formula, symmetry, system, measured, method, remark, result
Sc₂RuIn intermetallic, P4/mmm, at a pressure of 1.5 GPa, -, PET-OMat-S (machine-learned potential), without LO-TO splitting, ω_max(Γ) 317 cm-1
Rb3TeF, Pm-3m, -, -, r²SCAN+D3(BJ)-ATM, -, volume 33.0 Å^3/atom
β-GaS, -, -, "thermal conductivity 10 W/(m K) (single crystal, in the basal plane, 295 K, steady-state heat flow)", rev-vdW-DF2, -, lowest zone-center optical phonon frequency (negative if imaginary) 29.36 cm-1; directionally averaged lattice thermal conductivity κ_L at 300 K 20.41 W/(m·K); 300 K lattice thermal conductivity (LTC) transverse to the c axis 29.64 W/(m·K); c-axis lattice thermal conductivity at 300 K 1.975 W/(m·K); direction-averaged lattice contribution to the thermal conductivity at 300 K with every element isotopically pure 21.80 W/(m·K)
iridium germanide IrGe, P4/nmm, -, -, MACE-MPA-0 (machine-learned potential), doubtful: the cell is unstable against strain in DFT, elastic modulus C11 187.8 GPa; elastic modulus C12 219.4 GPa; elastic modulus C13 153.8 GPa; elastic modulus C33 278.9 GPa; elastic modulus C44 61.78 GPa